First-principles data

Within GW (G0W0@PBE), wurtzite Si0.5Ge0.5 (+2% biaxial strain in the (0001) plane) is found to have a theoretical electronic band gap of 0.70 eV. As measured, Si0.5Ge0.5 (alloy, amorphous) has an optical gap of 1.45 eV (film, hydrogenated a-Si,Ge:H, about 50 at.% Ge, glow discharge, Tauc plot).
AuAgCd2 (Fm-3m) (on the lattice of AuAgZn2) was studied in PBE+D3(BJ), where its theoretical electronic band gap equals 0.00 eV.
K3NaCr2O8 (P-3m1) (-3% uniaxial strain along [0001], other dimensions held) was studied in r2SCAN meta-GGA, where its theoretical electronic band gap equals 3.11 eV.
VBC (P-6m2) was studied in RPBE, where its theoretical electronic band gap equals 0.00 eV.
Within HSE06@PBE, wurtzite MgO (+2.4% uniaxial strain along [0001], other dimensions held) is found to have a theoretical electronic band gap of 5.02 eV. Measurements on unstrained MgO (Fm-3m) find a band gap of 7.8 eV.
Within DFT-LDA, epsilon-FeSi (P213) (remark: doubtful: the gap is so narrow that the bands may be crossed or inverted) is found to have a theoretical electronic band gap of 0.12 eV. Experiment gives it a band gap of 0.05 eV (B20 (ε)).
Within GGA-PBE, InGaZnO4 (R3m) (-0.75% uniaxial strain along [1-100]) is found to have a theoretical electronic band gap of 1.07 eV. In experiments on unstrained InGaZnO4 (R-3m), the band gap is 3.5 eV (single crystal).
Within HSE06 hybrid DFT, Ba2ZrTiO6 (Fm-3m) is found to have a theoretical electronic band gap of 3.90 eV. Measurements on Ba2ZrTiO6 (alloy, Pm-3m) find a band gap of 3.3 eV (diffuse reflectance).
Within rev-vdW-DF2, Mg2SnGeO4 (Cm) is found to have a theoretical electronic band gap of 1.75 eV.
Within HSE06@PBE, NaI (Fm-3m) (at 1.5 GPa) is found to have a theoretical electronic band gap of 4.81 eV. In the lab, NaI (Fm-3m) at ambient pressure shows a band gap of 5.89 eV.
SnO2 (P3221) was studied in GGA-PBEsol, where its theoretical electronic band gap equals 1.70 eV. Experimentally, SnO2 (tetragonal) has a band gap of 3.6 eV (bulk value).
Within HSE06@PBE, Ba4P2FCl (C2/m) (-0.5% biaxial strain in the (010) plane) is found to have a theoretical electronic band gap of 1.75 eV.
Within PBEsol+SOC, MgAg (R-3m) is found to have a theoretical electronic band gap of 0.00 eV. In experiments on MgAg (Pm-3m), the band gap is 0 eV (metallic, no gap).
Within GW (G0W0@PBE), AlBN2 (P-4m2) (+2% biaxial strain in the (100) plane) is found to have a theoretical electronic band gap of 4.30 eV.
Within HSE06@PBE, ordered Ga0.5Al1.5O3 (R3) is found to have a theoretical electronic band gap of 6.68 eV. As measured, Ga0.5Al1.5O3 (alloy, R-3c) has a band gap of 7.88 eV (film, XPS energy-loss onset).
GeSn5O6 (Cm) was studied in GGA-PBE, where its theoretical electronic band gap equals 0.61 eV.
NbWMoS6 (Cm) (+1.5% biaxial strain in the (010) plane) was studied in PBE+D3(BJ), where its theoretical electronic band gap equals 0.00 eV.
A sheet of MoSe2 was studied in GGA-PBEsol, where its theoretical electronic band gap equals 1.57 eV.
MgZr2O5 (Cmcm) (+1.5% biaxial strain in the (001) plane) was studied in PBE+D2, where its theoretical electronic band gap equals 4.26 eV.
TiSSe (P3m1) was studied in HSEsol, where its theoretical electronic band gap equals 0.00 eV.
Within HSE06 hybrid DFT, Li2TiWO6 (R3) (+2.4% uniaxial strain along [0001], other dimensions held) is found to have a theoretical electronic band gap of 4.27 eV.
Within GW (G0W0@PBEsol), ordered Sc0.75Ga0.25N (Cmmm) is found to have a theoretical electronic band gap of 1.42 eV.
AlB2-type CrB2 was studied in AM05, where its theoretical electronic band gap equals 0.00 eV. Experiment gives CrB2 (P6/mmm) a band gap of 0 eV (a metal, no gap).
NiGe (P213) was studied in RPBE, where its theoretical electronic band gap equals 0.00 eV.
Within GGA-PBEsol, KSn2 (Fd-3m) is found to have a theoretical electronic band gap of 0.00 eV.
Within vdW-DF-C09, Lu2CdS4 thiospinel (-0.8% biaxial strain in the (001) plane) is found to have a theoretical electronic band gap of 0.88 eV. In experiments on unstrained Lu2CdS4 (Fd-3m), the band gap is 2.5 eV (powder, 300 K, optical).
ScAg2In (Fm-3m) was studied in r2SCAN meta-GGA, where its theoretical electronic band gap equals 0.00 eV.
zinc-blende InP (F-43m) (+2.4% biaxial strain in the (001) plane) was studied in GW (G0W0@LDA), where its theoretical electronic band gap equals 0.96 eV. When unstrained InP (cubic (-43m), F-43m) is measured, the band gap is 1.35 eV.
Pt2CuAl5 (Pm) (-1.5% biaxial strain in the (010) plane) was studied in GGA-PBE, where its theoretical electronic band gap equals 0.00 eV.
Within DFT-LDA, HgCdSTe (P3m1) (on the lattice of HgZnSTe) is found to have a theoretical electronic band gap of 0.00 eV.
Within GGA-PBE, La2YTi3O9 (P-3m1) is found to have a theoretical electronic band gap of 0.00 eV.
NiCu4Al5 (C2/m) was studied in GGA-PBE, where its theoretical electronic band gap equals 0.00 eV.